Computed values

CsNa2TaSeS3 (Cm, No. 8)
functional: GGA-PBEsol
theoretical density: 3.777 g/cm^3
average nearest-neighbor distance: 2.569 Å
lattice parameter along the a axis: 8.860 Å
lattice parameter b: 10.06 Å
lattice parameter c: 6.810 Å
interaxial angle β in the conventional cell: 129.2 degrees

Mg3Pb4S3Se4 (R3m, No. 160), tin substituting for lead (SnPb) (site 2 of 4), doped with 25% tin
functional: HSE
computed maximum bandgap in the neighbourhood of the Fermi energy: 0.594 eV
computed E_LUMO − E_HOMO: 0.594 eV

Ti2Au (I4/mmm)
functional: r2SCAN-L
computed energy band gap: 0.00 eV

VNi5 (Cmmm), (100) surface, 3.5 Å film
functional: r2SCAN+rVV10
electronic DOS in a window of about ±0.2 eV centered on the Fermi energy: 1.281 states/eV per atom

(110)-oriented LaY3Ag2 surface (P4/mmm, No. 123), 7.6 Å thin film
functional: GGA-PBEsol
work function: 3.17 eV

LaSc3As4Te4 (Pm, No. 6)
functional: HSE
theoretical density: 6.314 g/cm^3
average nearest-neighbor distance: 2.830 Å
lattice parameter along the a axis: 7.375 Å
lattice parameter b: 3.962 Å
lattice parameter c: 9.755 Å
interaxial angle β in the conventional cell: 90.27 degrees

PbCdSn2Te4 (P2/m, No. 10), neutral cadmium-on-lead antisite (CdPb), 32-atom supercell, referenced to the pure elements
functional: PET-OMAD-S (machine-learned potential)
energy of formation: 0.16 eV

BaSr2CaZr2Ti2O12 (R3m, No. 160)
functional: GGA-PBEsol
E_f: -3.30 eV atom⁻¹

boron monoselenide (Fmm2, No. 42), isolated sheet, 4 layers thick
functional: HSE06+D3
E_vac − E_CBM: 2.77 eV

GeSiN2O (Pc), Cl substituting for O (next to 1 Ge and 1 Si), 1 in 8
functional: SevenNet-0+D3(BJ) (machine-learned potential)
substitutional energy: 2.62 eV

CdPtRh2O6 (Cmmm, No. 65), nitrogen substituting for oxygen (NO) (2-fold site), 1 out of 24
functional: HSE
electronic DOS in a window of about ±0.4 eV centered on the Fermi energy: 0.222 states/eV per atom

DyOCl (P4/nmm)
functional: r2SCAN+SOC
computed energy band gap: 0.98 eV
experiment: optical gap = 5.72 eV (tetragonal PbFCl-type, powder, diffuse reflectance spectroscopy)